Computed values

Task: estimate the DFT-PBEsol result for L21 ZrAu₂In.
Answer: volume 19 Å³ per atom
In the lab, it shows a volume of 19.05 Å³/atom (diffraction).

Task: estimate the PBE+D3 result for rocksalt sodium fluoride (-1% axial strain in the [110] direction).
Answer: volume 13 Å³ per atom
Experimentally, unstrained NaF (Fm-3m) has a volume of 12.44 Å³/atom (303 K, diffraction).

Task: estimate the PET-OMAD-S (machine-learned potential) result for AuCu3-type YIn3 [Pm-3m] (at 4 GPa).
Answer: volume 22 Å³ per atom
Experimentally, YIn3 (Pm-3m) at ambient pressure has a volume of 24.33 Å³/atom (diffraction).

Task: estimate the DFT (r2SCAN) result for Zr3NbN4 [Cmmm].
Answer: volume 12 Å³ per atom

Q: What does MS2 give for perovskite-type YRh₃B?
A: The volume is 14 Å³ per atom.
Experimentally, it has a volume of 14.44 Å³/atom (diffraction).

Q: What does DFT (r2SCAN) give for zincblende SiGe?
A: The volume is 21 Å³ per atom.

Q: What does DFT-PBEsol give for NaCl-type rubidium iodide?
A: The volume is 49 Å³ per atom.
Measurements on it find a volume of 49.21 Å³/atom (diffraction).

Task: estimate the DFT-PBE result for B1 In1 P2 [P4̄m2].
Answer: volume 18 Å³ per atom

Q: What does DFT-PBE give for zincblende cadmium telluride [F4̄3m] ((001) in-plane biaxial strain of +3.6%)?
A: The volume is 37 Å³ per atom.
As measured, unstrained CdTe (F-43m) has a volume of 34.01 Å³/atom (diffraction).

Q: What does DFT-PBEsol give for ZrTaCN [P4/mmm]?
A: The volume is 11 Å³ per atom.

Task: estimate the DFT-PBEsol result for 2H-germanium carbide.
Answer: volume 12 Å³ per atom

Q: What does TPSS give for magnesite (MgCO3) [R-3c] (+1% biaxial strain in the (0001) plane)?
A: The volume is 10 Å³ per atom.
Measurements on unstrained MgCO3 (R-3c) find a volume of 9.32 Å³/atom (diffraction).

Task: estimate the DFT (r2SCAN) result for lanthanum aluminum germanide [I4₁md] ((001) in-plane biaxial strain of +2.4%).
Answer: volume 24 Å³ per atom
Experiment gives unstrained LaAlGe (I41md) a volume of 23.23 Å³/atom (diffraction).

Q: What does PBEsol+D3 give for hexagonal gallium nitride ((0001) in-plane biaxial strain of -1.5%)?
A: The volume is 11 Å³ per atom.
Experiment gives unstrained GaN (P63mc) a volume of 11.52 Å³/atom (diffraction).

Task: estimate the PET-OMAD-S (machine-learned potential) result for Be2 S1 Se1 [P4̄m2].
Answer: volume 15 Å³ per atom

Q: What does DFT-PBEsol give for B3 aluminum arsenide?
A: The volume is 23 Å³ per atom.
Experiment gives it a volume of 22.67 Å³/atom (diffraction).

Q: What does DFT (LDA) give for matlockite-type BaFCl [P4/nmm] (at 3 GPa)?
A: The volume is 21 Å³ per atom.
Experimentally, BaFCl (P4/nmm) at ambient pressure has a volume of 23.56 Å³/atom (diffraction).

Q: What does PET-OMAD-S (machine-learned potential) give for Be1 Se2 Zn1 [R3m] ((0001) in-plane biaxial strain of +1.5%)?
A: The volume is 20 Å³ per atom.

Q: What does PET-OMat-S (machine-learned potential) give for Ca1 Sb2 Zn2 [P3̄m1]?
A: The volume is 26 Å³ per atom.
In the lab, Ca1 Sb2 Zn2 (P-3m1) shows a volume of 25.50 Å³/atom (diffraction).

Q: What does DFT (r2SCAN) give for MoP [P-6m2] (-1.5% uniaxial strain along [11-20])?
A: The volume is 14 Å³ per atom.
Experimentally, unstrained MoP (P-6m2) has a volume of 14.35 Å³/atom (diffraction).

Q: What does DFT-PBEsol give for 2H delafossite silver aluminate (P = 8 GPa)?
A: The volume is 10 Å³ per atom.
In experiments on AgAlO2 (P63/mmc) at ambient pressure, the volume is 11.09 Å³/atom (diffraction).

Task: estimate the PET-OMAD-S (machine-learned potential) result for scheelite strontium tungstate.
Answer: volume 14 Å³ per atom

Q: What does DFT-PBEsol give for Ga1 Ru2 Ta3 [P4/mmm]?
A: The volume is 16 Å³ per atom.

Task: estimate the DFT-PBE result for cubic barium stannate (P = 20 GPa).
Answer: volume 13 Å³ per atom
Measurements on BaSnO3 (Pm-3m) at ambient pressure find a volume of 13.87 Å³/atom (diffraction).